Calculated properties

When La6IrO12 (space group R-3) (+3% biaxial strain in the (0001) plane) is calculated with DFT-HSE06, the calculated band gap is 2.21 eV.
When tetragonal ZrNbSi₂Bi₂ (space group P4mm) is calculated with SCAN, the calculated band gap is 0.00 eV.
We ran DFT-PBEsol on LaY3Ag2 (space group P4/mmm) (+1.2% uniaxial strain along [110]) and found that its calculated band gap is 0.00 eV.
We ran DFT-HSE06 on layered perovskite K₂SrTa₂O₇ and found that its calculated band gap is 3.63 eV. In experiments on it, the band gap is 3.8 eV (powder, diffuse reflectance).
We ran B3PW91 on trigonal Ca₂CoZnO₂S₂ (space group P3m1) and found that its calculated band gap is 2.79 eV.
When tetragonal O (space group P4₁2₁2) (at 2 gigapascals) is calculated with LC-ωPBE, the calculated band gap is 9.26 eV.
When cubic BeHg₃S₄ (space group P-43m) (+2.4% (001) biaxial strain) is calculated with SCAN, the calculated band gap is 0.62 eV.
We ran AM05 on hexagonal Zr₂SiC (space group P6₃/mmc) (+0.5% (0001) biaxial strain) and found that its calculated band gap is 0.00 eV.
We ran PBEsol+SOC on hexagonal Co₃Ni (space group P-6m2) (+1% (0001) biaxial strain) and found that its calculated band gap is 0.00 eV.
We ran HSE12s+SOC on Sc6Bi2SbTe3 (space group C2/m) (-1.5% biaxial strain in the (001) plane) and found that its calculated band gap is 0.00 eV.
When trigonal Ta₂WSiC₄ (space group P3m1) (+2.25% (0001) biaxial strain) is calculated with MS-PBEl, the calculated band gap is 0.00 eV.
When monoclinic C₅H₄N₂O₂ (space group P2₁/m) is calculated with HISS, the calculated band gap is 5.06 eV.